Simulation summary

When Pt3Ga (I4/mcm, No. 140) is calculated with DFT-r2SCAN, the magnetic moment is 0.00 μB per atom.
Experiment gives ZnGa2Se4 (I-4) a highest zone-centre phonon of 259 cm⁻¹ (room-temperature Raman). We ran r²SCAN+rVV10 on defect chalcopyrite ZnGa2Se4 (I-4) (remark: without LO-TO splitting) and found that its ω_max(Γ) is 259 1/cm.